Simulation summary

Calculations on WReSe2Te2 (space group P3m1) with rev-vdW-DF2 yield a volume per atom of 22.6 Å3/atom.

Calculations on cerium monosilicide (CeSi) (space group Pnma) with PBE yield a longest Ce–neighbour distance in the first coordination sphere of 3.208 angstrom.

Calculations on wurtzite Si0.5Ge0.5 with PBE yield a calculated smallest direct gap of 0.371 eV.

With optB88-vdW, we obtain for Mn2PBr (space group P3m1) a heat of formation of -0.26 eV atom⁻¹.

Calculations on AuZn2Sn2 (space group Ccc2) (uniaxial strain ∥ [010]: -0.75%) with PBE+D3(BJ) yield a calculated bandgap energy of 0.00 eV.

With PBEsol, we obtain for NiAs-type chromium monoantimonide (ISPIN = 1) (remark: doubtful: it includes the strain energy of another functional's geometry) an energy relative to the FM-initialized state of 261.0 meV per Cr atom.

Calculations on IrNi2Si6 (space group I4/mmm) (4.5 GPa) with LDA yield a density of states within about 0.2 eV of the Fermi energy of 0.179 states/eV per atom.

Calculations on ordered PtNiGe0.5Si1.5 (space group Pm) (-1% (010) biaxial strain) with PET-OMat-S (machine-learned potential) yield a volume per atom of 14.0 Å3/atom.

Calculations on Fe2PtNi (space group R3m) with EAM (force field) yield an elastic stiffness c44 of 42.04 GPa, a Poisson's ratio νH in the Hill approximation of 0.368, a longitudinal sound speed in the polycrystalline material of 4.089 km s⁻¹, an isotropic aggregate VS of 1.869 km s⁻¹ and a Debye temperature from elastic constants of 273.3 K.

Calculations on CoNi4Si10 (space group R-3m) (+2% uniaxial strain along [0001], other dimensions held) with PBEsol yield a calculated bandgap energy of 0.00 eV.

Calculations on a sheet of MoSSe (-1.5% uniaxial strain in its plane, at right angles to a shortest lattice vector) with PBEsol yield an orientationally averaged effective hole mass (harmonic average) of 0.684 m₀, a strain energy per atom of 2.835 meV per atom and a uniaxial membrane stress (negative in compression) of -1.929 N/m.

Calculations on a two-dimensional crystal of WSeTe (uniaxial ΔL/L0 = -1% along the in-plane direction orthogonal to a shortest lattice vector) with MACE-MPA-0 (machine-learned potential) yield a strain energy per atom of 1.084 meV per atom and a uniaxial membrane stress (negative in compression) of -1.015 N/m.

With PET-OMat-S (machine-learned potential), we obtain for Nb7MoN8 (space group Pmm2) ((010) plane strained biaxially by +1.6%, remaining dimensions unchanged) a strain energy per atom of 12.69 meV per atom and an average in-plane normal stress (+ tensile, − compressive) of 11.42 GPa.

With PBE, we obtain for diruthenium phosphide (Ru2P) (space group Fm-3m) a calculated bandgap energy of 0.00 eV.

With PET-OMat-S (machine-learned potential), we obtain for RbYV2O6 (space group P4/mmm) (remark: without LO-TO splitting) a highest phonon wavenumber at q = 0 (without LO–TO splitting) of 780 cm-1.

With PBEsol, we obtain for FeIrPtNi (space group P2/m) (remark: not the ground state) a density of states within about 0.2 eV of the Fermi energy of 1.087 states/eV per atom, an average Fermi velocity of 3.402 10⁵ m/s, a spin polarisation near the Fermi level of -26.53 % and a highest spin moment of any atom of 2.754 μ_B.

With PBEsol, we obtain for NaAgH2O2 (space group Pma2) (-1.2% (010) biaxial strain) a strain energy per atom of 0.809 meV per atom and an average in-plane normal stress (+ tensile, − compressive) of -0.813 GPa.

With LDA, we obtain for Ag2In (space group Cm) (+2.4% (001) biaxial strain) (remark: doubtful) a strain energy per atom of -19.48 meV per atom and an average in-plane normal stress (+ tensile, − compressive) of -0.189 GPa.

Calculations on ordered CaHf0.5Zr0.5O3 (space group P4/mmm) with MACE-MPA-0 (machine-learned potential) yield a heat of formation of -3.31 eV atom⁻¹.

When Ga2AlN3 (alloy, P63mc) is measured, the band gap is 4.09 eV (film, photoluminescence peak). Calculations on Ga2AlN3 (space group Cm) (uniaxial strain ∥ [100]: -1.5%) with HSE06@PBE yield a calculated bandgap energy of 3.91 eV.

Calculations on SrHfB4C4 (space group P4/m) with PBEsol yield a crystal density of 6.030 g cm⁻³, an average nearest-neighbour interatomic distance of 1.745 angstrom, a unit-cell parameter a of 5.342 angstrom, a unit cell dimension c of 3.449 angstrom and an average of the 16 shortest interatomic distances from the Hf site of 2.642 angstrom.

With LDA, we obtain for a two-dimensional crystal of BiSbS3 an IP of 6.19 eV.

Experiment gives unstrained TlSe (tetragonal, I4/mcm) a density of 8.15 g/cm³. With r2SCAN, we obtain for thallium monoselenide (TlSe) (space group P63/mmc) (-0.5% (0001) biaxial strain) a unit-cell parameter a of 5.100 angstrom, a unit cell dimension c of 5.866 angstrom, a crystal density of 7.122 g cm⁻³, an average nearest-neighbour interatomic distance of 2.933 angstrom, a shortest center-to-vertex distance in the Se coordination polyhedron of 2.933 angstrom and a longest Se–neighbour distance in the first coordination sphere of 2.945 angstrom.

Calculations on Mn2PI (space group Cm) (uniaxial strain ∥ [100]: -3%) with r2SCAN (remark: doubtful) yield an orientationally averaged effective hole mass (harmonic average) of 0.488 m₀.